First-principles data

r2SCAN+D3(BJ) run on YAlCl6 in No. 5, +1% isotropic strain within the (001) plane (remark: doubtful) finished: hole mass (harmonic mean over directions) = 2.147 m_e
SCAN+rVV10 run on Zn4SSe2Te in No. 121 finished: hole mass (harmonic mean over directions) = 0.328 m_e
r²SCAN run on CuBSSe in No. 9, at a pressure of 16 GPa finished: hole mass (harmonic mean over directions) = 0.348 m_e
AM05 run on ZnN6 in No. 5, -2% isotropic strain within the (001) plane finished: hole mass (harmonic mean over directions) = 1.971 m_e
MVS run on SiC in P3m1, +1.5% shear strain between [11-20] and [0001] finished: hole mass (harmonic mean over directions) = 0.601 m_e, median energy of the optical transitions = 8.398 eV [expt.: unstrained SiC (4H, P63mc): hole mass = 1 m_e (300 K)]
PBEsol run on Cd3HgTe4 in No. 42, +0.75% [110] uniaxial strain (remark: doubtful: it relaxed to a cell whose proportions differ from the given one's by over 8%) finished: hole mass (harmonic mean over directions) = 0.068 m_e, energy relative to the unstrained cell = 0.197 meV/atom, uniaxial stress, positive in tension = 0.291 GPa
GAM run on InGa3P4 in P3m1, -2% biaxial strain in the (10-10) plane finished: hole mass (harmonic mean over directions) = 0.373 m_e
r²SCAN run on Zr4O4TeS3 in No. 107 finished: hole mass (harmonic mean over directions) = 0.552 m_e, median energy of the optical transitions = 5.151 eV
r²SCAN run on Li2Y2SiS6 in No. 9 (remark: doubtful) finished: hole mass (harmonic mean over directions) = 1.334 m_e
PBEsol run on TiSiC2 in No. 186, +1.5% [11-20] uniaxial strain finished: hole mass (harmonic mean over directions) = 1.513 m_e
TASK run on 3R-WS2, +4.5% [1-100]/[11-20] shear strain finished: hole mass (harmonic mean over directions) = 0.675 m_e [expt.: WS2 (single-layer 2H, P63/mmc): hole mass = 0.45 m_e (monolayer, doped, 85 K, ARPES)]
LDA run on AgVO3 in No. 148 finished: hole mass (harmonic mean over directions) = 1.865 m_e
rVV10 run on C16H10ZnN4O2 in P-1, -1.2% uniaxial strain along [100] (remark: doubtful: the cell isn't fully relaxed) finished: hole mass (harmonic mean over directions) = 2.526 m_e, energy relative to the unstrained cell = 0.046 meV/atom, uniaxial stress, positive in tension = -0.074 GPa
r²SCAN run on Y2ScTiO6 in No. 148 (remark: doubtful) finished: hole mass (harmonic mean over directions) = 4.281 m_e
PBEsol run on Li2SnTe3 in No. 44 (remark: doubtful) finished: hole mass (harmonic mean over directions) = 0.941 m_e
TM run on Rb2SrCaAsP in No. 6, +3% [100] uniaxial strain (remark: doubtful) finished: hole mass (harmonic mean over directions) = 1.179 m_e